First-principles data

β-cristobalite SiO2 [I-42d]; r2SCAN meta-GGA; lowest optical phonon at the zone centre (negative if imaginary): 140.4 cm⁻¹; mean lattice thermal conductivity at 300 K: 11.20 W/(m K); lattice thermal conductivity across the c axis at 300 K: 11.53 W/(m K); lattice thermal conductivity along the c axis at 300 K: 10.53 W/(m K); mean lattice thermal conductivity at 300 K with a single isotope of each element: 11.21 W/(m K); vs experimental value: SiO2 (P3221): thermal conductivity 10.4 W/(m K) (along c, 300 K, TPRC recommended value from measurements); SiO2 (amorphous, fused quartz glass): thermal conductivity 1.4 W/(m K); SiO2 (quartz, P3121): thermal conductivity 6.82 W/(m K) (single crystal, in the basal plane, 273 K)
Ta2VMo2 [#166]; DFT (PBEsol) (remark: without LO-TO splitting); top optical phonon: 233 cm-1